First-principles data

compound & symmetry & method & volume [Å³ per atom] & expt. \\
\hline
intermetallic Ti4Al & P2_1/m & r²SCAN & 16.9 & - \\
gallium iridium oxide (GaIrO4) & I4_1md & r²SCAN & 10.3 & - \\
praseodymium tin telluride (Pr4SnTe3) & I4/mmm & r²SCAN & 33.3 & - \\
ScAgGe & P-62m & r²SCAN & 18.4 & - \\
Sr2SbCl & I41/amd & r²SCAN & 34.8 & - \\
ZnCu2SiSe2S2 & C2 & HSE06 & 19.9 & - \\
AsTeSe4 & C2/m & vdW-DF-cx & 24.3 & - \\
strontium indium oxide (Sr7In3O2) & Cmmm & r²SCAN & 28.6 & - \\
Sc3BSb & Pm-3m & r²SCAN & 19.8 & - \\
beta-trisilicon tetranitride & P6_3/m & r2SCAN+rVV10 & 10.4 & volume 10.39 Å³/atom (150 K, diffraction) \\
titanium rhodium hydride (Ti2Rh6H) & Fm-3m & r²SCAN & 12.6 & - \\
HgAg2SiSeS3 & Cm & r2SCAN+rVV10 & 22.6 & - \\
Fe3Mn3Si2B & P-62m & r²SCAN & 11.2 & - \\
strontium iridium boride (SrIr4B4) & P4_2/n & r²SCAN & 13.0 & - \\
intermetallic BaPtSn2 & Cmcm & r²SCAN & 27.6 & - \\
intermetallic RuRh4 & R-3m & r²SCAN & 13.7 & - \\
magnesium nickel oxide (Mg2NiO3) & C2/m & r2SCAN+U & 9.2 & - \\
zinc beryllium sulfide (Zn4BeS5) & I-4 & r2SCAN+rVV10 & 18.2 & - \\
scandium niobium oxide (ScNb2O6) & P4_2/mnm & r2SCAN0 & 11.7 & - \\
CdI2-type vanadous chloride & - & r2SCAN+rVV10 & 21.1 & - \\
NbAl3 (niobium trialuminide) & Pm-3m & r2SCAN+rVV10 & 15.6 & - \\
hexagonal calcium monoaluminate & - & r²SCAN & 12.8 & CaAl2O4 (P21/c): volume 12.73 Å³/atom (diffraction) \\
beta-Zr & Im-3m & r²SCAN & 22.9 & volume 23.72 Å³/atom (diffraction) \\
chalcopyrite CdGeAs2 & I-42d & HSE06 & 25.3 & - \\